Relaxed structures from a DFT study of Ni on Ti's site in PbTiO3 (P4mm)

They can include metastable forms and reference structures, such as a clean host or a free molecule. Learned potentials proposed many of the starting structures, and made any amorphous part.

A periodic cell (NiO36Pb12Ti11, charge -2, atomic moments summing to 2 μB), relaxed in r2SCAN with forces of up to 0.18 eV/Å left:
60
Lattice="7.6846 -3.8423 4.4826 3.8423 7.6846 -4.4826 -3.8423 7.6846 4.4826" pbc="T T T"
Pb 3.878 7.724 -4.316
O 3.83 5.736 -2.8
Ti 5.777 5.756 -2.341
O 1.919 1.916 -0.653
O 1.901 5.73 -0.605
O 5.777 5.772 -0.574
O 1.938 9.612 -0.58
Pb 3.944 7.784 0.041
Pb 7.598 7.774 0.044
Pb 7.693 3.85 0.102
Pb 0.012 7.673 0.094
Pb 0.009 11.546 0.085
Pb 3.921 11.452 0.051
Pb 0.044 3.798 0.177
Pb 3.787 3.803 0.175
O 7.686 1.907 1.65
O -0.009 9.606 1.643
O 1.913 -0.062 1.714
O 5.778 -0.006 1.686
O -0.058 1.914 1.711
O 3.895 1.917 1.726
O 5.784 3.842 1.691
O 9.58 3.829 1.688
O 1.919 3.901 1.721
O 0.002 5.787 1.684
O 3.86 5.777 1.697
O 7.681 5.764 1.661
O 1.917 7.698 1.657
O 5.773 7.675 1.695
O 3.828 9.605 1.696
O 1.916 11.516 1.657
Ni 1.913 1.915 2.146
Ti 5.751 1.918 2.15
Ti 9.598 1.91 2.123
Ti 1.942 5.772 2.143
Ti 5.775 5.758 2.131
Ti 9.606 5.781 2.133
Ti 1.904 9.606 2.116
Ti 5.767 9.612 2.083
O 5.788 -1.932 3.891
O 5.761 1.924 3.916
O -1.915 5.785 3.89
O 1.934 5.764 3.91
O 5.795 5.777 3.89
O 1.912 9.606 3.878
O 5.759 9.6 3.851
O 1.927 1.914 4.135
Pb 3.734 3.736 4.503
Pb 3.828 7.689 4.562
Pb -0.056 7.722 4.654
O 5.763 3.84 6.132
O 3.835 5.757 6.129
O 5.751 7.679 6.116
O 5.75 0.018 6.186
O 3.858 1.929 6.177
O 1.923 3.855 6.174
O 0.013 5.742 6.182
Ti 5.74 5.743 6.547
Ti 5.776 1.927 6.613
Ti 1.927 5.771 6.616

A periodic cell (NiO36Pb12Ti11), relaxed in r2SCAN with forces of up to 0.22 eV/Å left:
60
Lattice="7.6846 -3.8423 4.4826 3.8423 7.6846 -4.4826 -3.8423 7.6846 4.4826" pbc="T T T"
Pb 3.851 7.691 -4.344
O 3.842 5.758 -2.772
Ti 5.774 5.75 -2.336
O 1.912 1.898 -0.572
O 1.918 5.73 -0.566
O 5.788 5.773 -0.579
O 1.932 9.613 -0.576
Pb 3.88 11.461 0.045
Pb 0 3.818 0.128
Pb 3.811 3.818 0.119
Pb 7.675 3.844 0.139
Pb -0.011 7.677 0.122
Pb 3.878 7.719 0.058
Pb 7.621 7.721 0.054
Pb -0.004 11.52 0.134
O 1.915 0.036 1.695
O 5.738 -0.011 1.703
O 0.038 1.911 1.704
O 3.786 1.912 1.696
O 7.661 1.908 1.723
O 1.912 3.783 1.689
O 5.747 3.833 1.705
O 9.597 3.839 1.715
O -0.006 5.748 1.686
O 3.838 5.748 1.681
O 7.682 5.759 1.703
O 1.919 7.67 1.695
O 5.75 7.695 1.675
O -0.005 9.59 1.692
O 3.849 9.594 1.676
O 1.917 11.521 1.707
Ni 1.913 1.915 1.941
Ti 1.925 5.76 2.132
Ti 5.753 5.762 2.145
Ti 9.595 5.767 2.148
Ti 1.915 9.599 2.148
Ti 5.742 1.912 2.157
Ti 9.6 1.907 2.157
Ti 5.75 9.596 2.195
O 1.936 1.938 3.753
O 5.765 -1.955 3.906
O 5.726 1.92 3.912
O 1.931 5.736 3.889
O -1.937 5.778 3.897
O 5.766 5.783 3.9
O 1.921 9.595 3.907
O 5.749 9.595 3.949
Pb 3.761 3.765 4.514
Pb -0.029 7.683 4.6
Pb 3.824 7.665 4.616
O 5.755 -0.007 6.177
O 3.812 1.911 6.162
O 1.906 3.813 6.157
O 5.755 3.831 6.167
O -0.006 5.75 6.171
O 3.828 5.753 6.182
O 5.754 7.672 6.187
Ti 5.746 1.913 6.62
Ti 1.909 5.743 6.629
Ti 5.735 5.733 6.622

A periodic cell (NiO36Pb12Ti11, atomic moments summing to 1.8 μB), relaxed in r2SCAN with forces of up to 0.14 eV/Å left:
60
Lattice="7.6846 -3.8423 4.4826 3.8423 7.6846 -4.4826 -3.8423 7.6846 4.4826" pbc="T T T"
Pb 3.882 7.717 -4.361
O 3.854 5.762 -2.796
Ti 5.773 5.777 -2.325
O 1.926 1.909 -0.661
O 1.942 5.753 -0.596
O 5.78 5.791 -0.567
O 1.952 9.609 -0.59
Pb 0.034 3.809 0.118
Pb 3.805 3.809 0.112
Pb 7.683 3.852 0.118
Pb 0.016 7.667 0.09
Pb 3.879 7.702 0.104
Pb 7.649 7.703 0.089
Pb 0.021 11.542 0.101
Pb 3.868 11.512 0.087
O 0.01 9.596 1.648
O 1.922 0.029 1.716
O 5.751 0.004 1.693
O 0.044 1.921 1.679
O 3.798 1.918 1.678
O 7.671 1.925 1.697
O 1.925 3.811 1.71
O 5.75 3.841 1.691
O 9.61 3.848 1.688
O 0.01 5.762 1.671
O 3.843 5.765 1.672
O 7.689 5.761 1.702
O 1.931 7.681 1.68
O 5.756 7.687 1.697
O 3.847 9.603 1.689
O 1.922 11.533 1.695
Ni 1.924 1.922 2.025
Ti 9.612 1.922 2.126
Ti 1.928 5.752 2.141
Ti 5.761 5.755 2.148
Ti 9.62 5.771 2.136
Ti 1.918 9.608 2.143
Ti 5.748 1.923 2.151
Ti 5.762 9.609 2.176
O 5.782 -1.918 3.909
O 1.922 1.917 3.909
O 5.734 1.928 3.902
O 1.937 5.74 3.897
O 5.746 5.749 3.905
O -1.91 5.783 3.887
O 1.911 9.604 3.902
O 5.752 9.606 3.93
Pb 3.785 3.809 4.575
Pb -0.039 7.712 4.6
Pb 3.823 7.693 4.581
O 5.753 3.83 6.122
O 3.825 5.752 6.132
O 5.759 7.69 6.14
O 5.772 0.001 6.167
O 3.831 1.912 6.177
O 1.91 3.839 6.178
O -0.001 5.762 6.171
Ti 5.77 1.918 6.61
Ti 1.915 5.774 6.633
Ti 5.758 5.756 6.551

A periodic cell (NiO36Pb12Ti11, atomic moments summing to 3.8 μB), relaxed in r2SCAN with forces of up to 0.10 eV/Å left:
60
Lattice="7.6846 -3.8423 4.4826 3.8423 7.6846 -4.4826 -3.8423 7.6846 4.4826" pbc="T T T"
Pb 3.883 7.722 -4.36
O 3.846 5.751 -2.802
Ti 5.76 5.788 -2.335
O 1.932 1.918 -0.655
O 1.947 5.781 -0.604
O 5.782 5.79 -0.575
O 1.967 9.612 -0.584
Pb 0.044 3.805 0.115
Pb 3.808 3.802 0.131
Pb 7.675 3.845 0.117
Pb 0.016 7.668 0.084
Pb 3.846 7.678 0.134
Pb 7.68 7.676 0.136
Pb 0.017 11.547 0.094
Pb 3.841 11.53 0.133
O 0.01 9.598 1.648
O 1.922 -0.011 1.667
O 5.759 -0.004 1.693
O -0.007 1.922 1.658
O 3.848 1.92 1.676
O 7.673 1.917 1.689
O 5.765 3.848 1.697
O 9.595 3.844 1.684
O 1.923 3.851 1.666
O 0.004 5.771 1.67
O 3.848 5.777 1.674
O 7.686 5.777 1.683
O 1.935 7.68 1.664
O 5.76 7.693 1.706
O 3.853 9.601 1.695
O 1.935 11.529 1.665
Ti 9.607 1.924 2.117
Ti 1.92 5.739 2.142
Ti 5.762 5.755 2.146
Ti 9.636 5.76 2.137
Ti 1.919 9.604 2.122
Ni 1.92 1.918 2.154
Ti 5.743 1.921 2.159
Ti 5.765 9.607 2.185
O 5.75 -1.904 3.893
O 1.887 1.912 3.894
O 5.739 1.93 3.916
O -1.894 5.747 3.872
O 1.927 5.743 3.9
O 5.746 5.745 3.905
O 1.919 9.602 3.88
O 5.756 9.602 3.941
Pb 3.832 3.841 4.603
Pb -0.037 7.726 4.607
Pb 3.815 7.7 4.585
O 5.75 0.002 6.148
O 5.752 3.835 6.124
O 3.83 5.746 6.136
O 5.755 7.686 6.142
O 3.829 1.919 6.179
O 1.914 3.831 6.183
O 0.001 5.744 6.154
Ti 5.774 1.916 6.596
Ti 1.913 5.771 6.617
Ti 5.768 5.767 6.557

A periodic cell (NiO36Pb12Ti11, charge +2), relaxed in r2SCAN with forces of up to 0.18 eV/Å left:
60
Lattice="7.6846 -3.8423 4.4826 3.8423 7.6846 -4.4826 -3.8423 7.6846 4.4826" pbc="T T T"
Pb 3.866 7.72 -4.287
O 3.846 5.756 -2.752
Ti 5.777 5.769 -2.314
O 1.896 1.879 -0.588
O 1.913 5.784 -0.568
O 5.809 5.775 -0.564
O 1.91 9.602 -0.528
Pb 3.829 3.817 -0.044
Pb 7.706 3.845 0.103
Pb -0.013 7.647 0.111
Pb 3.813 7.668 0.069
Pb 7.63 7.712 0.1
Pb 3.895 11.487 0.074
Pb -0.017 3.785 0.153
Pb 0.035 11.569 0.164
O 3.8 1.931 1.538
O 1.937 3.798 1.543
O 3.835 5.741 1.522
O 5.721 3.827 1.557
O 5.746 -0.006 1.742
O 9.616 3.859 1.74
O -0.01 5.751 1.745
O 1.961 7.644 1.704
O -0.031 9.545 1.692
O 3.86 9.616 1.683
O 1.888 11.519 1.721
O 1.963 0.081 1.766
O 7.641 1.94 1.757
O 0.079 1.966 1.77
O 7.652 5.726 1.796
O 5.742 7.665 1.764
Ni 1.987 1.988 1.966
Ti 5.707 1.967 2.107
Ti 1.972 5.706 2.082
Ti 5.702 5.687 2.095
Ti 1.927 9.584 2.137
Ti 9.575 1.929 2.154
Ti 9.573 5.759 2.203
Ti 5.731 9.558 2.232
O 2.315 2.292 3.719
O 5.403 5.407 3.849
O 2.19 5.504 3.835
O 5.767 -1.946 3.935
O 5.484 2.176 3.859
O -1.966 5.747 3.939
O 1.923 9.56 3.893
O 5.742 9.612 3.982
Pb -0.044 7.693 4.606
Pb 3.804 7.678 4.603
Pb 3.812 3.809 4.745
O 3.801 1.932 6.137
O 1.954 3.809 6.124
O 5.674 3.808 6.138
O 3.812 5.693 6.131
O 5.717 0 6.187
O 0.011 5.716 6.164
O 5.722 7.659 6.197
Ti 5.758 5.759 6.624
Ti 5.767 1.884 6.666
Ti 1.889 5.774 6.663

A periodic cell (NiO36Pb12Ti11, charge +2, atomic moments summing to 1.9 μB), relaxed in r2SCAN with forces of up to 0.13 eV/Å left:
60
Lattice="7.6846 -3.8423 4.4826 3.8423 7.6846 -4.4826 -3.8423 7.6846 4.4826" pbc="T T T"
Pb 3.884 7.731 -4.297
O 3.852 5.75 -2.767
Ti 5.777 5.781 -2.322
O 1.903 1.891 -0.636
O 1.914 5.783 -0.594
O 5.826 5.778 -0.57
O 1.923 9.601 -0.538
Pb 3.805 3.804 -0.044
Pb 0.005 3.789 0.137
Pb 7.697 3.849 0.098
Pb -0.01 7.636 0.099
Pb 3.811 7.659 0.075
Pb 3.907 11.476 0.141
Pb 0.045 11.564 0.144
Pb 7.623 7.705 0.152
O 3.802 1.93 1.525
O 1.938 3.817 1.527
O 3.835 5.743 1.529
O 5.718 3.829 1.551
O 5.739 -0.003 1.736
O 9.623 3.861 1.726
O -0.009 5.752 1.725
O 1.956 7.642 1.691
O -0.023 9.547 1.66
O 3.863 9.608 1.683
O 1.91 11.515 1.692
O 1.968 0.059 1.758
O 7.633 1.945 1.75
O 0.079 1.971 1.766
O 7.655 5.73 1.788
O 5.744 7.663 1.773
Ni 1.978 1.978 2.009
Ti 9.571 1.927 2.127
Ti 5.692 1.969 2.102
Ti 1.968 5.689 2.087
Ti 5.693 5.682 2.103
Ti 1.921 9.574 2.123
Ti 9.584 5.758 2.19
Ti 5.74 9.562 2.245
O 2.298 2.326 3.836
O 2.165 5.5 3.845
O 5.453 2.175 3.856
O 5.403 5.408 3.854
O -1.935 5.735 3.948
O 1.92 9.558 3.88
O 5.748 -1.92 3.951
O 5.73 9.603 3.995
Pb -0.039 7.703 4.597
Pb 3.788 7.682 4.592
Pb 3.808 3.805 4.773
O 5.678 3.801 6.129
O 0.017 5.708 6.142
O 3.803 5.689 6.125
O 5.719 0 6.176
O 3.815 1.926 6.2
O 1.946 3.822 6.194
O 5.721 7.663 6.167
Ti 5.762 5.765 6.585
Ti 5.778 1.881 6.674
Ti 1.888 5.784 6.678

A periodic cell (NiO36Pb12Ti11, charge +4), relaxed in r2SCAN with forces of up to 0.14 eV/Å left:
60
Lattice="7.6846 -3.8423 4.4826 3.8423 7.6846 -4.4826 -3.8423 7.6846 4.4826" pbc="T T T"
Pb 3.839 7.687 -4.374
O 3.903 5.707 -2.974
Ti 5.691 5.746 -2.274
O 2.295 2.23 -0.725
O 2.313 5.377 -0.674
O 2.233 9.871 -0.668
O 5.416 5.421 -0.544
Pb 0.107 3.791 -0.059
Pb 0.087 11.523 -0.082
Pb -0.034 7.671 0.054
Pb 3.809 7.734 0.129
Pb 7.675 3.828 0.179
Pb 7.671 7.673 0.166
Pb 3.833 11.532 0.247
Pb 3.811 3.806 0.347
O 0.068 1.945 1.526
O 0.067 5.7 1.48
O 0.055 9.638 1.469
O 1.913 3.769 1.582
O 1.963 11.529 1.559
O 5.685 3.808 1.735
O 5.681 7.675 1.743
O 3.807 9.654 1.727
O 5.664 0.003 1.759
O 7.675 1.892 1.809
O 3.715 1.975 1.803
O 9.698 3.821 1.76
O 3.777 5.661 1.769
O 7.672 5.75 1.757
O 1.914 7.689 1.839
O 1.869 0.047 1.903
Ti 9.706 1.836 2.064
Ni 1.842 1.978 2.055
Ti 9.683 5.792 2.069
Ti 1.844 5.774 2.187
Ti 5.734 5.759 2.214
Ti 1.829 9.648 2.162
Ti 5.749 9.59 2.232
Ti 5.77 1.897 2.257
O 1.495 2.341 3.794
O -1.516 5.403 3.762
O 5.752 -2.015 3.949
O 1.613 5.525 3.93
O 1.517 9.927 3.911
O 5.737 1.954 4.006
O 5.733 5.71 3.965
O 5.73 9.666 3.981
Pb 3.765 3.799 4.578
Pb -0.101 7.717 4.695
Pb 3.816 7.67 4.661
O 5.754 -0.028 5.989
O 5.759 7.677 5.974
O 1.855 3.819 6.143
O 3.835 1.895 6.235
O 5.87 3.827 6.224
O -0.058 5.688 6.243
O 3.831 5.765 6.225
Ti 5.852 1.855 6.495
Ti 5.836 5.784 6.498
Ti 1.905 5.752 6.678

A periodic cell (NiO36Pb12Ti11, charge -4), relaxed in r2SCAN with forces of up to 0.25 eV/Å left:
60
Lattice="7.6846 -3.8423 4.4826 3.8423 7.6846 -4.4826 -3.8423 7.6846 4.4826" pbc="T T T"
O 3.82 5.733 -2.805
Ti 5.77 5.727 -2.35
O 1.92 1.947 -0.716
O 5.782 5.643 -0.563
O 1.865 5.765 -0.642
O 1.971 9.553 -0.553
Pb 3.912 7.692 -0.022
Pb 7.584 7.708 -0.048
Pb -0.007 11.585 0.043
Pb 0.024 0.082 0.122
Pb 7.654 3.864 0.073
Pb 0.017 7.649 0.108
Pb 0.095 3.724 0.256
Pb 3.7 3.733 0.266
O 1.897 -0.134 1.515
O -0.145 1.871 1.628
O 7.682 1.905 1.61
O 5.778 7.666 1.634
O -0.011 9.643 1.603
O 1.911 11.534 1.615
O 5.799 0.007 1.663
O 3.978 1.91 1.661
O 5.797 3.85 1.738
O 9.559 3.812 1.66
O 1.886 4.015 1.685
O 7.671 5.724 1.689
O -0.017 5.817 1.702
O 1.835 7.71 1.742
O 3.804 9.588 1.683
O 3.851 5.77 1.817
Ti 5.76 9.623 2.016
Ti 9.592 1.926 2.092
Ti 5.77 5.766 2.149
Ti 9.592 5.776 2.145
Ti 1.907 9.623 2.086
Ti 5.772 1.914 2.162
Ti 1.92 5.798 2.201
Ni 1.88 1.076 2.9
O 5.752 9.549 3.819
O 1.932 9.662 3.849
O 5.766 -1.905 3.869
O 5.755 1.914 3.939
O -1.961 5.811 3.867
O 5.811 5.826 3.912
O 1.886 5.73 3.985
O 1.901 2.21 4.341
Pb 0.099 3.757 4.446
Pb 3.727 3.74 4.459
Pb 3.837 7.719 4.533
Pb -0.078 7.779 4.642
O 5.77 3.861 6.113
O 3.837 5.773 6.103
O 5.74 7.696 6.064
O 3.862 1.935 6.153
O 0.002 5.78 6.21
O 5.787 0.011 6.301
O 1.913 3.884 6.26
Ti 5.74 5.76 6.486
Ti 5.758 1.921 6.596
Ti 1.915 5.784 6.593

A periodic cell (NiO36Pb12Ti11, charge -4, atomic moments summing to 2 μB), relaxed in r2SCAN with forces of up to 0.27 eV/Å left:
60
Lattice="7.6846 -3.8423 4.4826 3.8423 7.6846 -4.4826 -3.8423 7.6846 4.4826" pbc="T T T"
Pb 3.901 7.745 -4.327
O 3.84 5.748 -2.831
Ti 5.773 5.752 -2.352
O 1.935 1.93 -0.679
O 1.922 5.761 -0.61
O 5.771 5.781 -0.577
O 1.947 9.591 -0.583
Pb 7.702 3.832 0.085
Pb 0.02 7.659 0.106
Pb 7.626 7.747 0.067
Pb 3.927 7.76 0.054
Pb 3.882 11.493 0.072
Pb -0.009 11.574 0.069
Pb 0.073 3.768 0.186
Pb 3.766 3.781 0.191
O 7.692 1.917 1.647
O 0 9.61 1.625
O 1.921 11.525 1.644
O 1.913 -0.053 1.684
O 5.771 0.013 1.684
O -0.053 1.906 1.68
O 3.893 1.925 1.714
O 5.781 3.835 1.692
O 9.588 3.835 1.656
O 1.915 3.893 1.704
O 0.011 5.77 1.673
O 3.845 5.76 1.71
O 7.675 5.751 1.669
O 5.767 7.646 1.704
O 1.913 7.687 1.664
O 3.811 9.6 1.687
Ti 5.76 9.608 2.029
Ti 9.608 1.918 2.109
Ti 5.766 5.754 2.14
Ti 9.595 5.774 2.12
Ti 1.909 9.609 2.114
Ni 1.912 1.918 2.214
Ti 5.764 1.92 2.152
Ti 1.935 5.78 2.155
O 5.738 9.584 3.834
O 5.754 -1.929 3.904
O 5.751 1.929 3.929
O 1.926 5.747 3.931
O -1.902 5.752 3.899
O 5.781 5.765 3.917
O 1.93 9.612 3.892
O 1.925 1.891 4.214
Pb 3.759 3.77 4.553
Pb 3.833 7.718 4.56
Pb -0.08 7.758 4.667
O 5.77 3.834 6.139
O 3.835 5.767 6.135
O 5.758 7.698 6.101
O 5.757 -0.003 6.176
O 3.871 1.92 6.18
O 1.918 3.872 6.177
O 0.003 5.756 6.172
Ti 5.755 5.755 6.513
Ti 5.776 1.922 6.607
Ti 1.927 5.775 6.613

A periodic cell (NiO36Pb12Ti11, charge -3, atomic moments summing to 1 μB), relaxed in r2SCAN with forces of up to 0.17 eV/Å left:
60
Lattice="7.6846 -3.8423 4.4826 3.8423 7.6846 -4.4826 -3.8423 7.6846 4.4826" pbc="T T T"
Pb 3.864 7.697 -4.412
O 3.817 5.73 -2.861
Ti 5.753 5.737 -2.367
O 1.949 1.947 -0.697
O 1.905 5.776 -0.667
O 5.726 5.762 -0.598
O 1.921 9.551 -0.619
Pb 7.661 3.832 0.05
Pb -0.002 11.54 0.038
Pb 0.014 7.644 0.099
Pb 3.858 7.66 0.05
Pb 7.678 7.72 0.075
Pb 3.916 11.493 0.065
Pb 0.119 3.75 0.211
Pb 3.719 3.731 0.268
O 1.857 -0.102 1.599
O -0.097 1.857 1.6
O 7.692 1.899 1.603
O 9.556 3.818 1.613
O 7.68 5.781 1.616
O 0 9.622 1.611
O 1.916 11.516 1.628
O 5.805 0.001 1.695
O 3.997 1.923 1.694
O 5.838 3.854 1.726
O 1.899 4.001 1.686
O -0.002 5.8 1.705
O 1.875 7.694 1.706
O 5.772 7.661 1.659
O 3.809 9.587 1.665
O 3.86 5.762 1.812
Ti 5.761 9.603 2.029
Ti 9.603 1.911 2.062
Ti 5.769 5.755 2.147
Ti 9.594 5.751 2.093
Ti 1.907 9.606 2.104
Ti 5.784 1.916 2.175
Ti 1.92 5.78 2.217
Ni 1.445 1.427 2.733
O 5.724 9.558 3.83
O 5.753 -1.887 3.891
O -1.911 5.765 3.883
O 5.843 5.798 3.907
O 1.946 9.63 3.859
O 5.773 1.922 3.956
O 1.897 5.719 3.997
O 2.023 2.091 4.347
Pb 3.736 3.731 4.475
Pb 3.825 7.701 4.543
Pb -0.107 7.806 4.699
O 5.779 3.845 6.147
O 3.84 5.761 6.145
O 5.746 7.681 6.075
O 5.766 0.002 6.184
O 3.876 1.924 6.214
O -0.008 5.773 6.2
O 1.903 3.879 6.252
Ti 5.75 5.751 6.509
Ti 5.788 1.927 6.606
Ti 1.923 5.786 6.609

A periodic cell (NiO36Pb12Ti11, charge -3, atomic moments summing to 2.9 μB), relaxed in r2SCAN with forces of up to 0.15 eV/Å left:
60
Lattice="7.6846 -3.8423 4.4826 3.8423 7.6846 -4.4826 -3.8423 7.6846 4.4826" pbc="T T T"
Pb 3.886 7.731 -4.316
O 3.839 5.745 -2.806
Ti 5.781 5.748 -2.346
O 1.925 1.919 -0.655
O 1.91 5.74 -0.602
O 5.783 5.776 -0.574
O 1.939 9.61 -0.58
Pb 3.943 7.779 0.047
Pb 7.693 3.848 0.105
Pb 0.013 7.669 0.1
Pb 7.603 7.767 0.054
Pb 3.918 11.456 0.059
Pb 0.007 11.554 0.088
Pb 0.049 3.788 0.177
Pb 3.783 3.798 0.177
O -0.005 9.606 1.639
O 1.914 -0.056 1.7
O 5.774 0.004 1.684
O -0.055 1.913 1.701
O 3.891 1.92 1.715
O 7.689 1.913 1.653
O 5.78 3.838 1.691
O 9.583 3.835 1.683
O 1.919 3.894 1.707
O 0.007 5.777 1.679
O 3.854 5.771 1.693
O 7.675 5.761 1.664
O 1.919 7.693 1.652
O 5.768 7.666 1.699
O 3.825 9.605 1.695
O 1.919 11.52 1.654
Ti 5.758 1.918 2.148
Ti 9.603 1.91 2.12
Ti 1.939 5.78 2.138
Ti 5.768 5.759 2.136
Ti 9.597 5.78 2.128
Ti 1.907 9.606 2.114
Ti 5.763 9.61 2.086
Ni 1.914 1.915 2.15
O 5.776 -1.93 3.898
O 5.757 1.927 3.919
O -1.916 5.778 3.892
O 1.935 5.76 3.911
O 5.786 5.777 3.903
O 1.922 9.605 3.884
O 5.75 9.594 3.863
O 1.93 1.918 4.136
Pb 3.734 3.738 4.512
Pb 3.826 7.693 4.566
Pb -0.062 7.726 4.654
O 5.763 3.834 6.131
O 3.834 5.763 6.132
O 5.756 7.688 6.116
O 5.751 0.008 6.18
O 3.857 1.922 6.183
O 1.921 3.859 6.18
O 0.01 5.751 6.176
Ti 5.745 5.744 6.538
Ti 5.771 1.928 6.609
Ti 1.929 5.768 6.614

A periodic cell (NiO36Pb12Ti11, charge -1, atomic moments summing to 1 μB), relaxed in r2SCAN with forces of up to 0.19 eV/Å left:
60
Lattice="7.6846 -3.8423 4.4826 3.8423 7.6846 -4.4826 -3.8423 7.6846 4.4826" pbc="T T T"
Pb 3.868 7.708 -4.339
O 3.839 5.753 -2.79
Ti 5.776 5.754 -2.339
O 1.913 1.898 -0.648
O 1.912 5.708 -0.586
O 5.782 5.775 -0.578
O 1.942 9.61 -0.584
Pb 3.931 7.772 0.044
Pb 7.575 7.772 0.043
Pb 3.93 11.421 0.04
Pb 0.018 3.798 0.142
Pb 3.787 3.81 0.134
Pb 7.679 3.848 0.13
Pb 0.002 7.665 0.107
Pb 0.009 11.532 0.109
O 1.91 0.019 1.73
O 5.744 -0.007 1.691
O 0.02 1.911 1.728
O 3.799 1.91 1.733
O 7.664 1.907 1.697
O 1.911 3.8 1.723
O 5.749 3.83 1.692
O 9.594 3.833 1.7
O 0.002 5.75 1.675
O 3.842 5.747 1.687
O 7.681 5.749 1.702
O 1.91 7.675 1.689
O 5.751 7.674 1.7
O -0.005 9.594 1.652
O 3.826 9.595 1.703
O 1.908 11.52 1.706
Ni 1.911 1.911 2.01
Ti 5.727 1.912 2.145
Ti 9.598 1.903 2.138
Ti 1.933 5.755 2.13
Ti 5.758 5.752 2.148
Ti 9.604 5.773 2.136
Ti 1.9 9.599 2.145
Ti 5.754 9.6 2.143
O 5.783 -1.945 3.913
O 5.726 1.914 3.902
O 1.927 5.735 3.889
O -1.924 5.795 3.901
O 5.771 5.775 3.903
O 1.891 9.594 3.907
O 5.746 9.595 3.902
O 1.923 1.923 4.029
Pb 3.708 3.71 4.496
Pb -0.054 7.697 4.62
Pb 3.818 7.671 4.593
O 5.765 3.82 6.144
O 5.755 7.677 6.137
O 5.761 -0.001 6.187
O 3.836 1.911 6.19
O 1.905 3.837 6.186
O -0.002 5.758 6.184
O 3.817 5.76 6.157
Ti 5.763 1.915 6.623
Ti 5.729 5.727 6.557
Ti 1.912 5.758 6.634

A periodic cell (NiO36Pb12Ti11, charge -1, atomic moments summing to 2.9 μB), relaxed in r2SCAN:
60
Lattice="7.6846 -3.8423 4.4826 3.8423 7.6846 -4.4826 -3.8423 7.6846 4.4826" pbc="T T T"
Pb 3.896 7.712 -4.336
O 3.838 5.732 -2.795
Ti 5.768 5.762 -2.323
O 1.926 1.914 -0.653
O 1.919 5.757 -0.608
O 5.781 5.776 -0.557
O 1.952 9.614 -0.598
Pb 0.057 3.813 0.144
Pb 7.683 3.847 0.112
Pb 0.015 7.674 0.085
Pb 3.896 7.712 0.089
Pb 7.638 7.713 0.086
Pb 0.013 11.539 0.092
Pb 3.877 11.508 0.09
Pb 3.784 3.813 0.152
O 0.001 9.601 1.646
O 1.919 -0.064 1.704
O 5.756 -0.003 1.694
O 0.004 1.918 1.679
O 3.839 1.92 1.685
O 7.671 1.915 1.674
O 5.762 3.844 1.693
O 9.598 3.837 1.682
O 1.921 3.903 1.706
O -0.002 5.791 1.675
O 3.854 5.789 1.686
O 7.689 5.766 1.678
O 1.927 7.697 1.651
O 5.772 7.686 1.703
O 3.851 9.603 1.687
O 1.925 11.516 1.66
Ti 5.739 1.919 2.148
Ti 9.602 1.916 2.116
Ti 1.929 5.766 2.148
Ti 5.768 5.757 2.137
Ti 9.629 5.77 2.124
Ti 1.916 9.605 2.12
Ti 5.766 9.61 2.145
Ni 1.919 1.917 2.167
O 5.775 -1.922 3.9
O 5.744 1.927 3.905
O -1.912 5.767 3.871
O 1.931 5.765 3.913
O 5.768 5.762 3.896
O 1.92 9.601 3.881
O 5.759 9.603 3.904
O 1.923 1.905 3.986
Pb 3.784 3.812 4.559
Pb -0.055 7.713 4.631
Pb 3.814 7.692 4.575
O 5.748 3.84 6.122
O 3.829 5.756 6.133
O 5.748 7.681 6.129
O 5.762 0.008 6.16
O 3.838 1.92 6.166
O 1.924 3.841 6.182
O 0.007 5.731 6.178
Ti 5.77 1.922 6.595
Ti 1.918 5.769 6.625
Ti 5.754 5.756 6.554

A periodic cell (NiO36Pb12Ti11, charge +1, atomic moments summing to 1 μB), relaxed in r2SCAN with forces of up to 0.26 eV/Å left:
60
Lattice="7.6846 -3.8423 4.4826 3.8423 7.6846 -4.4826 -3.8423 7.6846 4.4826" pbc="T T T"
Pb 3.89 7.746 -4.277
O 3.84 5.75 -2.782
Ti 5.772 5.772 -2.329
O 1.894 1.877 -0.66
O 1.913 5.784 -0.607
O 5.799 5.77 -0.575
O 1.919 9.599 -0.54
Pb 3.808 3.8 -0.019
Pb 0.001 3.786 0.148
Pb 7.68 3.857 0.116
Pb -0.016 7.64 0.066
Pb 3.821 7.653 0.086
Pb 7.617 7.751 0.109
Pb 3.933 11.474 0.069
Pb 0.043 11.558 0.138
O 3.832 1.92 1.543
O 1.933 3.833 1.543
O 3.838 5.751 1.536
O 5.726 3.828 1.574
O 5.758 -0.007 1.727
O 7.641 1.934 1.724
O 9.616 3.857 1.718
O -0.007 5.768 1.721
O 1.952 7.647 1.662
O -0.033 9.532 1.652
O 3.86 9.608 1.679
O 1.883 11.51 1.7
O 1.961 0.052 1.779
O 0.053 1.969 1.783
O 7.651 5.731 1.789
O 5.74 7.665 1.762
Ni 1.986 1.984 2.013
Ti 9.569 1.926 2.117
Ti 5.698 1.96 2.119
Ti 1.965 5.7 2.088
Ti 5.707 5.692 2.114
Ti 1.926 9.58 2.103
Ti 9.589 5.762 2.187
Ti 5.734 9.564 2.241
O 2.118 5.541 3.85
O 5.754 -1.913 3.949
O 5.521 2.104 3.879
O 2.382 2.372 3.921
O 5.444 5.454 3.867
O -1.931 5.749 3.941
O 1.93 9.556 3.86
O 5.719 9.589 3.992
Pb -0.041 7.699 4.615
Pb 3.786 7.666 4.571
Pb 3.774 3.774 4.791
O 5.648 3.792 6.09
O 3.794 5.658 6.091
O 5.731 0.002 6.194
O 3.819 1.923 6.239
O 1.938 3.826 6.23
O 0.008 5.724 6.179
O 5.712 7.654 6.158
Ti 5.755 5.755 6.559
Ti 5.776 1.874 6.671
Ti 1.876 5.78 6.678
